First-principles data

## BeCd3TeS3 (R3m), on the lattice of BeHg3TeS3
evGW0@r2SCAN results
calculated energy band gap: 2.2 eV

## Ca$_2$In$_4$S$_7$O (R3m, rhombohedral)
DSH+SOC results
calculated energy band gap: 2.7 eV

## MgCdZn2S4 (P-42m), +2% biaxial strain in the (001) plane, other dimensions held
DD-r2SCANH results
calculated energy band gap: 3.6 eV

## AlAsSiSe (P3m1, trigonal), [11$\bar{2}$0] axis strained uniaxially by +2%
rVV10 results
calculated energy band gap: 0.6 eV

## Ca$_6$Mg$_2$N (Fm$\bar{3}$m, cubic)
HSE06 results
calculated energy band gap: 0.0 eV

## magnesium indate (MgIn$_2$O$_4$) (R3m, rhombohedral)
HSE06 results
calculated energy band gap: 2.9 eV

## MgAgSe$_2$O$_6$ (C2/m, monoclinic)
r2SCAN+D3(BJ) results
calculated energy band gap: 0.0 eV

## TaWS$_3$Te (P3m1, trigonal), [1$\bar{1}$00] axis strained uniaxially by +2%
TASK results
calculated energy band gap: 0.0 eV

## La$_2$SeO$_5$ (Aem2, orthorhombic)
r2SCAN results
calculated energy band gap: 3.9 eV

## B20 nickel monosilicide, uniaxial ε_[111] = +2.4%, ε$_⊥$ = 0
HSE06 results
calculated energy band gap: 0.0 eV
lab value: unstrained NiSi (Pnma): band gap 0 eV (a metal, no gap)

## MgNbVO2F8 (Cm)
SCAN+rVV10 results
calculated energy band gap: 3.1 eV

## MgYNO (Pmc2$_1$, orthorhombic)
DD-r2SCANH results
calculated energy band gap: 3.4 eV